First-principles data

| formula | symmetry | expt. | method | result |
|---|---|---|---|---|
| FeCoPt | I4mm | - | PBE | maximum local magnetic moment 2.85 μ_B; saturation magnetisation μ_0M_s 1.46 T; absolute spin polarisation at the Fermi level 57 %; energy of the lowest non-ferromagnetic order relative to the ferromagnetic state 17 meV per magnetic atom |
| Cl$_2$MnO | Immm | - | r²SCAN+rVV10 | maximum local magnetic moment 2.16 μ_B; saturation magnetisation μ_0M_s 0.00 T; energy of the lowest non-ferromagnetic order relative to the ferromagnetic state -235 meV per magnetic atom |
| Li3Cr4F12 | R-3 | - | r²SCAN+U | maximum local magnetic moment 3.14 μ_B; saturation magnetisation μ_0M_s 0.78 T; energy of the lowest non-ferromagnetic order relative to the ferromagnetic state 7 meV per magnetic atom |
| CrO$_4$V | Cmmm | CrO4V (Cmcm): ordered moment 2.1 μB (powder, for Cr, 4.2 K, low-resolution neutron diffraction) | r2SCAN | maximum local magnetic moment 2.08 μ_B; saturation magnetisation μ_0M_s 0.61 T; absolute spin polarisation at the Fermi level 100 % |
| RbFeTe2 | C2/m | - | r²SCAN+rVV10 | maximum local magnetic moment 3.31 μ_B; saturation magnetisation μ_0M_s 0.00 T; energy of the lowest non-ferromagnetic order relative to the ferromagnetic state -357 meV per magnetic atom |
| CdCl$_6$Mn$_2$ | Pnnm | - | r²SCAN+U | maximum local magnetic moment 4.50 μ_B; saturation magnetisation μ_0M_s 0.00 T; energy of the lowest non-ferromagnetic order relative to the ferromagnetic state -14 meV per magnetic atom |
| monoclinic CuF2 | P21/c | ordered moment 0.75 μB (monoclinic distorted rutile, for Cu, neutron powder diffraction) | r²SCAN+D4 | maximum local magnetic moment 0.74 μ_B; saturation magnetisation μ_0M_s 0.00 T; energy of the lowest non-ferromagnetic order relative to the ferromagnetic state -26 meV per magnetic atom |
| LaLiO$_4$V | P4/nmm | - | r²SCAN+U | maximum local magnetic moment 0.70 μ_B; saturation magnetisation μ_0M_s 0.00 T; energy of the lowest non-ferromagnetic order relative to the ferromagnetic state -63 meV per magnetic atom |
| Cl$_{11}$Rb$_7$V$_2$ | C2/m | - | r²SCAN+U | maximum local magnetic moment 2.39 μ_B; saturation magnetisation μ_0M_s 0.00 T; energy of the lowest non-ferromagnetic order relative to the ferromagnetic state -172 meV per magnetic atom |
| CaF$_5$U | P4/mmm | - | r2SCAN | maximum local magnetic moment 2.61 μ_B; saturation magnetisation μ_0M_s 0.00 T; energy of the lowest non-ferromagnetic order relative to the ferromagnetic state -12.7 meV per magnetic atom |
| B$_6$Gd | Pm$\bar{3}$m | ordered moment 6.9 μB (for Gd, by neutron diffraction) | PBE | maximum local magnetic moment 6.78 μ_B; saturation magnetisation μ_0M_s 0.00 T; absolute spin polarisation at the Fermi level 0.0 %; energy of the lowest non-ferromagnetic order relative to the ferromagnetic state -9 meV per magnetic atom |
| ScMn2Co3 | R-3m | - | r2SCAN | maximum local magnetic moment 3.81 μ_B; saturation magnetisation μ_0M_s 1.64 T; absolute spin polarisation at the Fermi level 38 %; energy of the lowest non-ferromagnetic order relative to the ferromagnetic state 4.6 meV per magnetic atom |
| Br$_6$K$_2$Ta | P2$_1$/c | - | r²SCAN+rVV10 | maximum local magnetic moment 0.61 μ_B; saturation magnetisation μ_0M_s 0.04 T; energy of the lowest non-ferromagnetic order relative to the ferromagnetic state 3 meV per magnetic atom |
| Al$_2$MnTe$_4$ | P$\bar{4}$2m | - | r²SCAN+rVV10 | maximum local magnetic moment 4.35 μ_B; saturation magnetisation μ_0M_s 0.00 T; energy of the lowest non-ferromagnetic order relative to the ferromagnetic state -11 meV per magnetic atom |
| Mn$_2$N$_4$P | Fd$\bar{3}$m | - | r2SCAN | maximum local magnetic moment 2.19 μ_B; saturation magnetisation μ_0M_s 0.97 T; absolute spin polarisation at the Fermi level 82 %; energy of the lowest non-ferromagnetic order relative to the ferromagnetic state 24 meV per magnetic atom |
| FFe$_3$NiO$_5$ | Pna2$_1$ | - | r²SCAN+U | maximum local magnetic moment 3.91 μ_B; saturation magnetisation μ_0M_s 0.33 T; energy of the lowest non-ferromagnetic order relative to the ferromagnetic state -187 meV per magnetic atom |